First-principles data

With MACE-MPA-0 (machine-learned potential), we obtain for the (001) surface of Sc2CrC2 [C2/m] (11.0 Å film) a γ_surf of 2.10 J/m².

Calculations on the (100) tetragonal InAl4PSb4 surface [No. 82] (9.6 Å thick layer) with GGA-PBEsol yield a γ_surf of 0.88 J/m².

Calculations on orthorhombic HfZrCu3 [No. 63] with GGA-PBEsol yield a mean atomic volume of 15.4 Å^3/atom.

Calculations on PuZn2 [Fd-3m] with r2SCAN meta-GGA yield a mean atomic volume of 18.8 Å^3/atom. Experimentally, PuZn2 (Fd-3m) has a volume of 19.47 Å³/atom (diffraction).

With rev-vdW-DF2, we obtain for Nb substituting for Mo in WMo2Cr [P4/mmm] (1 in 16) (remark: doubtful: it includes the strain energy of another functional's geometry) a substitution energy E_sub of -0.21 eV.

With WC, we obtain for the (11-20) rhombohedral Cd2STe surface [No. 160] (8.7 Å thick layer) an EA of 4.06 eV.

Calculations on Hf at the Y position (HfY) in tetragonal YAlGe [No. 139] (1/10 substitution) with GGA-PBEsol yield a DOS near EF (about ±0.4 eV) of 0.420 states/eV per atom.

Calculations on AuSn2Sb [R-3m] with OFR2 yield a DOS near EF (about ±0.2 eV) of 0.414 states/eV per atom and a mean Fermi velocity ⟨vF⟩ of 9.887 10⁵ m/s.

With PET-OMAD-S (machine-learned potential), we obtain for monoclinic Hg4Si3GeS4 [No. 8] a mean atomic volume of 20.8 Å^3/atom.

With HSE06 hybrid DFT, we obtain for Sc9Bi3C2N [P-3m1] a mean atomic volume of 18.5 Å^3/atom.

With PET-OMAD-S (machine-learned potential), we obtain for a neutral vacancy on the Ga sublattice (VGa) in tetragonal Sc6InGa [No. 123] (pure-element reservoirs, 32-atom supercell) an E_form of 3.45 eV.

Calculations on the (10-10) hexagonal TiPo surface [No. 194] (12.9 Å thick layer) with r2SCAN meta-GGA yield a workfunction of 3.92 eV.